Computed values

Formula  Space group  Method  Volume [Å³/atom]  lab value
HfGeO4  P4/mmm  WC  10.0  HfGeO4 (I41/a): volume = 10.34 Å³/atom (diffraction)
MnCu  R-3m  PET-OMat-S (machine-learned potential)  12.1  -
SnGe$_{2}$N$_{4}$  No. 6  MACE-MPA-0 (machine-learned potential)  14.1  -
GeSiO$_{4}$  No. 20  MACE-MPA-0 (machine-learned potential)  15.7  -